Calculated properties

compound; space group; case; method; remark; result; experiment
ordered GaTe0.375Se0.625; -; ultrathin sheet; mBEEF; -; "theoretical maximum gap around the Fermi energy 1.847 eV; theoretical HOMO-LUMO energy gap ΔE_HL 1.847 eV"; -
Cd2Mg2CsAs3; Pmmm; Al_Cd, 1/8 substitution; HSE; -; "theoretical maximum gap around the Fermi energy 0.849 eV; theoretical HOMO-LUMO energy gap ΔE_HL 0.000 eV"; -
Ag2H2OFI; P2_1; Cl_F, 1/4 substitution; GW (G0W0 from r2SCAN); -; "theoretical maximum gap around the Fermi energy 2.885 eV; theoretical HOMO-LUMO energy gap ΔE_HL 2.885 eV"; -
ordered Hg0.5Zn0.5Se0.25Te0.75; Pm; neutral v_Zn (site 2 of 4), 32-atom simulation cell; HSE; -; "theoretical maximum gap around the Fermi energy 0.670 eV; theoretical HOMO-LUMO energy gap ΔE_HL 0.000 eV"; -
VBaS2O8; R-3; neutral Va_S, 36-atom simulation cell; HSE; -; "theoretical maximum gap around the Fermi energy 3.275 eV; theoretical HOMO-LUMO energy gap ΔE_HL 3.275 eV; total magnetic moment per cell 3 Bohr magnetons; largest local magnetic moment (spin contribution) 0.793 Bohr magnetons"; -
Ag2GeS3; Cm; Te_S (next to 2 Ag and 2 Ge), 1/18 substitution; DD-RSH-CAM; -; "theoretical maximum gap around the Fermi energy 2.038 eV; theoretical HOMO-LUMO energy gap ΔE_HL 2.038 eV"; undoped Ag2GeS3 (Cmc21): band gap 1.98 eV (optical absorption edge)
ordered Sn0.25Ge0.75Se0.875Te0.125; Cm; -; mBJ; -; "theoretical maximum gap around the Fermi energy 0.934 eV; theoretical HOMO-LUMO energy gap ΔE_HL 0.934 eV"; -
Bi2CdCa2; Cmc2_1; -; r²SCAN; -; "theoretical maximum gap around the Fermi energy 0.452 eV; theoretical HOMO-LUMO energy gap ΔE_HL 0.452 eV"; -
BiSr4Te2Br; I4/mmm; -; HSE; -; "theoretical maximum gap around the Fermi energy 1.646 eV; theoretical HOMO-LUMO energy gap ΔE_HL 1.646 eV"; -
AlIrZrMg; F-43m; Ga_Al, x_Ga = 25%; DD-r2SCANH; -; "theoretical maximum gap around the Fermi energy 1.343 eV; theoretical HOMO-LUMO energy gap ΔE_HL 1.343 eV"; -
pyrite-type GeN2; Pa-3; W_Ge, 1/8 substitution; r2SCAN+rVV10; -; "theoretical maximum gap around the Fermi energy 0.430 eV; theoretical HOMO-LUMO energy gap ΔE_HL 0.430 eV"; -
fergusonite LuNbO4; C2/c; -; DSH; -; "theoretical maximum gap around the Fermi energy 6.242 eV; theoretical HOMO-LUMO energy gap ΔE_HL 6.242 eV"; -
thortveitite-type In2Ge2O7; -; -; HSE; -; "theoretical maximum gap around the Fermi energy 3.888 eV; theoretical HOMO-LUMO energy gap ΔE_HL 3.888 eV"; band gap 4.43 eV
YScN2; C2/m; neutral Y vacancy (site 1 of 2), 32-atom cell; HSE; -; "theoretical maximum gap around the Fermi energy 1.524 eV; theoretical HOMO-LUMO energy gap ΔE_HL 0.000 eV"; -
rock-salt BaO; Fm-3m; Si substituting for O, 6.25% Si; DD-r2SCANH; -; "theoretical maximum gap around the Fermi energy 1.538 eV; theoretical HOMO-LUMO energy gap ΔE_HL 0.000 eV; total magnetic moment per cell 2 Bohr magnetons; largest local magnetic moment (spin contribution) 0.500 Bohr magnetons"; undoped BaO (Fm-3m): band gap 3.95 eV
ScSe2; -; neutral v_Se (4-fold site) in a sheet, 36-atom simulation cell; GGA-PBEsol; -; "theoretical maximum gap around the Fermi energy 1.454 eV; theoretical HOMO-LUMO energy gap ΔE_HL 1.454 eV"; -
orthorhombic AgCNS; Pnnm; -; TPSSh; -; "theoretical maximum gap around the Fermi energy 3.313 eV; theoretical HOMO-LUMO energy gap ΔE_HL 3.313 eV"; AgCNS (C2/c): band gap 3.4 eV (powder, nanostructure, diffuse reflectance)
ordered AlAs0.6Sb0.4; R3m; -; CAM-B3LYP+SOC; -; "theoretical maximum gap around the Fermi energy 3.596 eV; theoretical HOMO-LUMO energy gap ΔE_HL 3.596 eV"; -
CrPd2O6; -; sheet; HSE; doubtful; theoretical maximum gap around the Fermi energy 1.628 eV; -
YAlO3; Pnma; Hg substituting for Al, 1 in 8; HSE; -; "theoretical maximum gap around the Fermi energy 4.349 eV; theoretical HOMO-LUMO energy gap ΔE_HL 1.420 eV; total magnetic moment per cell 1 Bohr magnetons; largest local magnetic moment (spin contribution) 0.285 Bohr magnetons"; -
Y6NiBr10; P-1; Te substituting for Br (site 4 of 5), 1 in 20; r2SCAN+rVV10; doubtful; theoretical maximum gap around the Fermi energy 0.345 eV; -
ordered InP0.375As0.625; P3m1; -; r²SCAN; -; "theoretical maximum gap around the Fermi energy 0.373 eV; theoretical HOMO-LUMO energy gap ΔE_HL 0.373 eV"; -
Zr3Si3N8; R3; C_N (next to 3 Zr), 1/16 substitution; GGA-PBEsol; -; "theoretical maximum gap around the Fermi energy 1.306 eV; theoretical HOMO-LUMO energy gap ΔE_HL 0.252 eV"; -
IrWHf2O8; Cmmm; neutral v_O (next to 2 Hf and 1 Ir), 24-atom simulation cell; HSE; -; "theoretical maximum gap around the Fermi energy 1.625 eV; theoretical HOMO-LUMO energy gap ΔE_HL 1.625 eV; total magnetic moment per cell 2 Bohr magnetons; largest local magnetic moment (spin contribution) 0.521 Bohr magnetons"; -
Al2FeBiO6; R3; neutral v_O (3-fold site), 40-atom simulation cell; r²SCAN; "not the ground state; doubtful: a label or description may not fit the structure that was computed"; "theoretical maximum gap around the Fermi energy 1.144 eV; theoretical HOMO-LUMO energy gap ΔE_HL 0.000 eV"; -
Ag2K2GeSe4; Fddd; Ra_K, 1/8 substitution; GGA-PBEsol; -; "theoretical maximum gap around the Fermi energy 0.574 eV; theoretical HOMO-LUMO energy gap ΔE_HL 0.000 eV"; undoped Ag2K2GeSe4 (orthorhombic): band gap 2.0 eV
scheelite-type MoSrO4; -; -; HSE; -; "theoretical maximum gap around the Fermi energy 5.256 eV; theoretical HOMO-LUMO energy gap ΔE_HL 5.256 eV"; -
TiMnF6; Fm-3m; -; LDA; -; "theoretical maximum gap around the Fermi energy 1.240 eV; theoretical HOMO-LUMO energy gap ΔE_HL 1.240 eV"; -
Ga2ZnS4; P-42m; Cd_Zn, 1/4 substitution; HISS; -; "theoretical maximum gap around the Fermi energy 3.694 eV; theoretical HOMO-LUMO energy gap ΔE_HL 3.694 eV"; -
rhombohedral perovskite NbKO3; -; -; RS-DDH; -; "theoretical maximum gap around the Fermi energy 3.932 eV; theoretical HOMO-LUMO energy gap ΔE_HL 3.932 eV"; -
AlCuI4; I-4; Si_Al, 1/5 substitution; DD-RSH-CAM; -; "theoretical maximum gap around the Fermi energy 1.943 eV; theoretical HOMO-LUMO energy gap ΔE_HL 1.837 eV; total magnetic moment per cell 1 Bohr magnetons; largest local magnetic moment (spin contribution) 0.191 Bohr magnetons"; -
CdAuKSe2; P-1; -; r2SCAN0; -; "theoretical maximum gap around the Fermi energy 3.623 eV; theoretical HOMO-LUMO energy gap ΔE_HL 3.623 eV"; -